At the r²SCAN level, Ni₇GeAs₂ in I4/mmm shows a calculated electronic band gap of 0.00 eV.
According to GGA-PBEsol, HfPd₂Co in P4/mmm has a net magnetization of 0.18 μB/atom.
At the HSE level, scheelite lutetium orthovanadate (-0.8% equibiaxial strain in (001)) shows a calculated minimum direct band gap of 4.323 eV, a hole effective mass (harmonic mean over directions) of 2.167 m₀, an E_strain of 1.509 meV per atom and a mean in-plane normal stress in the tension-positive convention of -2.519 GPa. In experiments on unstrained LuVO4 (I41/amd), the band gap is 3.79 eV (normal-incidence reflectance maximum).
According to GGA-PBEsol, Ba₂PdHg₃Ga₄ in P4̄m2 (fixed Ba₂PdAu₃Ga₄ cell) has an electronic DOS in a window of about ±0.2 eV centered on the Fermi energy of 0.466 states/eV per atom.
According to r²SCAN, TaMn₂AlB₄ in Pmmm has a formation energy from the elements of -0.50 eV atom⁻¹.
According to r²SCAN, Co₃PtCu₄ in P2/m (+1.6% equibiaxial strain in (001)) has an electronic DOS in a window of about ±0.2 eV centered on the Fermi energy of 0.588 states/eV per atom, a spin polarization around the Fermi energy of -54.51 %, a maximum site-projected spin moment of 1.982 μ_B, an E_strain of 1.757 meV per atom and a mean in-plane normal stress in the tension-positive convention of 1.485 GPa.
At the GGA-PBEsol level, hexagonal lanthana in P3̄m1 shows a cell volume per atom of 15.9 Å^3/atom. Experiment gives La2O3 (Ia-3) a volume of 18.62 Å³/atom (diffraction).
According to r²SCAN, beta-SrGeP₂O₈ has a median optical transition energy E_med of 13.08 eV.